{"formula": "monoclinic GeSi2O6", "sg": "No. 5", "case": "uniaxial strain ∥ [001]: +1.6%", "xc": "rigid-ion Morse (force field)", "volume [Å³ per atom]": 13.9}
{"formula": "tetragonal TlInSe2", "xc": "DFT-r2SCAN", "volume [Å³ per atom]": 28.9, "measured": "volume = 27.77 Å³/atom (diffraction)"}
{"formula": "ZrCoP", "sg": "F-43m", "xc": "SevenNet-0 (machine-learned potential)", "volume [Å³ per atom]": 15.7}
{"formula": "trigonal NbSSe", "sg": "No. 164", "xc": "optB86b-vdW", "volume [Å³ per atom]": 20.8}
{"formula": "VNbC2", "sg": "P-6", "xc": "DFT-r2SCAN", "volume [Å³ per atom]": 10.9}
{"formula": "trigonal GeSi3O8", "sg": "No. 156", "xc": "rigid-ion Morse (force field)", "volume [Å³ per atom]": 17.9}
{"formula": "Mg2AsCl", "sg": "R3m", "xc": "DFT (LDA)", "volume [Å³ per atom]": 25.9}
{"formula": "orthorhombic Ga3AsSb2", "sg": "No. 44", "xc": "DFT-r2SCAN", "volume [Å³ per atom]": 26.7}
{"formula": "tetragonal MoAl3", "sg": "No. 123", "xc": "DFT-r2SCAN", "volume [Å³ per atom]": 15.5, "measured": "MoAl3 (Cm): volume = 15.11 Å³/atom (diffraction)"}
{"formula": "trigonal Au2In6Pb", "sg": "No. 164", "xc": "SevenNet-0 (machine-learned potential)", "volume [Å³ per atom]": 27.6}
{"formula": "tetragonal NbW2Ge3Si3", "sg": "No. 107", "xc": "PET-OMat-S (machine-learned potential)", "volume [Å³ per atom]": 14.9}
{"formula": "tetragonal InGa4As2Sb3", "sg": "No. 119", "case": "+2.4% equibiaxial strain in (001)", "xc": "DFT-PBEsol", "volume [Å³ per atom]": 27.9}
{"formula": "tetragonal K4PtNiH4", "sg": "No. 123", "case": "uniaxial strain ∥ [110]: -3%", "xc": "DFT-PBEsol", "volume [Å³ per atom]": 19.0}
{"formula": "cubic SrLaZnTaO6", "sg": "No. 216", "xc": "PBEsol+U", "volume [Å³ per atom]": 12.7}
{"formula": "tetragonal CdZnTe2", "sg": "No. 115", "case": "uniaxial strain ∥ [001]: -0.8%", "xc": "PET-MAD-S 1.6 (machine-learned potential)", "volume [Å³ per atom]": 31.6}
{"formula": "monoclinic HfZrS2Se2", "sg": "No. 6", "case": "uniaxial strain ∥ [010]: +2.4%", "xc": "PBE+D3(BJ)", "volume [Å³ per atom]": 23.3}